r²SCAN+rVV10 run on α-SnSe [Pnma] finished: lattice thermal conductivity along a at 300 K by the Boltzmann equation in r2SCAN = 0.94 W/(m K), lattice thermal conductivity along b at 300 K by the Boltzmann equation in r2SCAN = 2.88 W/(m K), lattice thermal conductivity along c at 300 K by the Boltzmann equation in r2SCAN = 1.43 W/(m K), free path beyond which half of the heat is carried at 300 K by the Boltzmann equation in r2SCAN = 13.3 nm, mean lattice thermal conductivity with one isotope of each element at 300 K by the Boltzmann equation in r2SCAN = 1.79 W/(m K), share of the heat-carrying phonons' scattering that is by four-phonon collisions at 300 K by the Boltzmann equation in r2SCAN = 16.0 %; vs experiment: thermal conductivity 1 W/(m K) (polycrystal, 300 K, total), thermal conductivity 1.7 W/(m K) (along c, 300 K, PPMS thermal transport option and laser flash)